Computed values

[r²SCAN] TiSiC2 in P-4m2: hole effective mass (harmonic mean over directions) = 1.234 mₑ
[r²SCAN] Al4AsSb3 in P-4m2: hole effective mass (harmonic mean over directions) = 0.215 mₑ
[r²SCAN] Ta2Ti2CN3 in P3m1: magnetic moment per atom = 0.21 μB/atom
[LDA] SrO in P6_3/mmc: mean atomic volume = 16.1 Å3/atom [measured: SrO (Fm-3m): volume = 17.19 Å³/atom (298 K, diffraction)]
[LDA] MgTlO6I in P312, at 8 GPa: calculated band gap = 0.81 eV
[HSEsol] chalcopyrite InCuS2 in I-42d, (001) in-plane biaxial strain of +3%: calculated band gap = 0.99 eV [measured: unstrained InCuS2 (I-42d): band gap = 1.56 eV]
[LDA] PF3 in Ama2, at 0.5 GPa: calculated band gap = 5.50 eV
[N12] Pt2TeS3 in P-3m1 (remark: doubtful: it includes the strain energy of another functional's geometry): formation enthalpy = -0.27 eV per atom
[TASK] Pb2CdI6 in P-31m, at 3 GPa: calculated E_g^dir = 3.422 eV
[GGA-PBEsol] Ba3ZrTi2O9 in P-3m1 (remark: without LO-TO splitting): highest Γ-point phonon frequency = 771 cm^-1
[r²SCAN] IrLaSiC in P4/nmm: phonon-limited basal-plane resistivity at 300 K = 30.91 uOhm cm, phonon-limited resistivity along the c axis at 300 K = 20.01 uOhm cm, electron-phonon coupling strength λ = 0.168, electron mean free path at 300 K = 20.77 nm
[WC] PtMo3Nb4 in Pmmm: DOS within ~0.2 eV of E_F = 0.726 states/eV per atom